{"compound": "HfGe2SiO8", "space_group": "P3m1, #156", "method": "DFT-PBEsol", "lowest optical phonon at the zone centre (negative if imaginary) [cm⁻¹]": -132.1}
{"compound": "NiMn2Se4", "space_group": "Fd-3m, #227", "system": "+0.75% uniaxial strain along [001]", "method": "DFT-PBE", "remark": "doubtful", "magnetic moment [μB per atom]": 0.83}
{"compound": "zinc-blende GaSb", "space_group": "F-43m", "method": "GW (G0W0@PBE)", "computed band gap [eV]": 1.00, "lab value": "band gap = 0.81 eV (zinc blende, 0 K, low-temperature photoluminescence)"}
{"compound": "InN", "system": "+3% biaxial strain in the (0001) plane", "method": "PBE+D3", "energy relative to the unstrained cell [meV/atom]": 18.66, "mean in-plane stress, positive in tension [GPa]": 5.957}
{"compound": "rock-salt VC", "space_group": "Fm-3m, #225", "method": "revPBE", "remark": "without LO-TO splitting", "highest zone-center phonon [cm⁻¹]": 530}
{"compound": "Cs2MnTe2", "space_group": "Ibam", "system": "-1.5% uniaxial strain along [010]", "method": "DFT-PBEsol", "largest spin moment on one atom [μB]": 4.072, "energy relative to the unstrained cell [meV/atom]": 0.943, "uniaxial stress, positive in tension [GPa]": -0.415}
{"compound": "LaBiAl2O6", "space_group": "P-3m1, #164", "method": "MACE-MPA-0 (machine-learned potential)", "elastic constant C11 [GPa]": 112.6, "elastic constant C12 [GPa]": 171.7, "elastic constant C13 [GPa]": 140.2, "elastic constant C33 [GPa]": 279.6, "elastic constant C44 [GPa]": 106.1}
{"compound": "MgZn5Se6", "space_group": "Pmm2, #25", "method": "DFT-PBEsol", "density [g/cm³]": 4.963, "mean distance to the nearest neighbour [Å]": 2.451, "lattice constant a [Å]": 4.019, "lattice constant b [Å]": 12.09, "lattice constant c [Å]": 5.683, "mean distance from the Se site to its 4 nearest neighbours [Å]": 2.464}